## tetragonal Ti4MoNi (P4/mmm, No. 123)
DFT (r2SCAN) results
mean atomic volume: 15.3 Å³ per atom

## 1T-palladium diselenide(11-20) (P-3m1, No. 164), film thickness 3.8 Å
r2SCAN+rVV10 results
vacuum work function: 4.57 eV
experiment: PdSe2 (puckered pentagonal layered, Pbca): work function = 4.88 eV (film, 20 layers, Kelvin probe force microscopy)

## Y2AlCo2Ir (C2/m)
revTPSS results
remark: doubtful: it includes the strain energy of another functional's geometry
Y2AlCo3–Y2AlIr3 mixing energy (R-3m endmembers as reference): -22.53 meV/atom

## orthorhombic GaTaO4 (gallium tantalate) (Cmmm, No. 65), oxygen-site fluorine (next to 1 Ga and 2 Ta), substitution level 1/16
DFT (r2SCAN) results
energy of substitution: 0.29 eV

## MgB4 (Pnma), Lu substituting for Mg, 1 in 8
DFT (r2SCAN) results
a-axis length: 5.398 Å
b lattice parameter: 4.383 Å
lattice parameter c: 7.566 Å
average nearest-neighbor distance at the 5-coordinate dopant site: 2.525 Å
change in cell volume per atom: 0.752 %

## tetragonal Ir12Co2Ni (I4/m, No. 87)
DFT (r2SCAN) results
density of states within about 0.4 eV of the Fermi energy: 0.936 states/eV per atom
degree of spin polarisation around EF: -10.45 %
maximum local spin moment: 1.987 μ_B
Ir4Ni–Ir4Co mixing energy (I4/m endmembers as reference): -3.298 meV/atom

## TaMo2W6 (Imm2)
DFT (r2SCAN) results
ΔHf: -0.06 eV per atom

## tetragonal BaPdGeSi2(100) (I4mm, No. 107), film thickness 4.4 Å
hybrid DFT (HSE06) results
remark: doubtful: it includes the strain energy of another functional's geometry
E_surf: 0.81 J m-2